First-principles data

Formula	Space group	System	Functional	Result	measured
K2FeO4	C2/m	double counting: following, kelvin: 1200	PBEsol+DMFT at 1200 K, paramagnetic	paramagnet's gap by DMFT 0.6 eV; paramagnet's largest lasting local moment along one axis by DMFT 1.6 μB; largest instantaneous local moment along one axis by DMFT 2.20 μB	-
C2K2O5	C2	-	a learned potential, on a structure that the potential relaxed and DFT didn't	volume by a learned potential, on a structure that it relaxed and DFT didn't 15.12 Å³ per atom; formation energy by a learned potential, on a structure that it relaxed and DFT didn't -1.831 eV per atom; energy above rivals by a learned potential, on a structure that it relaxed and DFT didn't -10 meV per atom	-
CuKSe	P63/mmc	-	r2SCAN	density 4.18 g/cm³; energy above competing phases 10 meV/atom	-
Al3Fe2Th	Cmmm	-	r2SCAN	energy of formation -0.31 eV/atom	-
Be2SiO4	Cmmm	-	r2SCAN	bulk modulus 199 GPa	Be2SiO4 (phenacite, R-3): bulk modulus 212.8 GPa (single crystal, 298 K, adiabatic)
Cs2F6RuTl	Fm-3m	-	r2SCAN	shear modulus 14 GPa; Young's modulus 38 GPa	-
Mn2O4Zn	I41/amd	-	r2SCAN+U+rVV10	volume 10.7 Å³/atom	volume 10.80 Å³/atom (diffraction)
Al3F13Li4	P-43m	-	PBE	energy of formation -3.23 eV/atom	-
LaLiO4Ti	P4/nmm	-	PBE	density 4.88 g/cm³; energy above competing phases 26 meV/atom; cohesive energy 6.42 eV/atom	-
Hf3Zr5Si8O32	C222	-	r2SCAN	volume 10.9 Å³/atom	-
Ca2CrO6V	P21	-	r2SCAN+U	computed band gap 0.80 eV	-
GeNpRh	Pnma	-	PBE	largest atomic moment 3.21 μB; magnetisation 0.00 T; size of the spin polarisation at Fermi level 0.0 %; lead of parallel spins over the best other order -27 meV per magnetic atom	-
BeMnSiO4	I-4	element: Mn	PBEsol+U+V	mean U by linear response 6.33 eV; mean V to the ligands by linear response 0.99 eV; d share of the valence-band top by PBEsol+U+V 24 %	-
Cl2Te11	C2	-	r2SCAN+D4	lattice energy 327.9 kJ/mol	-
CoGe2Tb	Cmcm	-	PBE	energy of formation -0.64 eV/atom	-
ZrCoSi3	Cmmm	-	PBE	density 5.17 g/cm³; energy above competing phases 4 meV/atom; cohesive energy 5.63 eV/atom; states at Fermi level 0.33 per eV per atom	-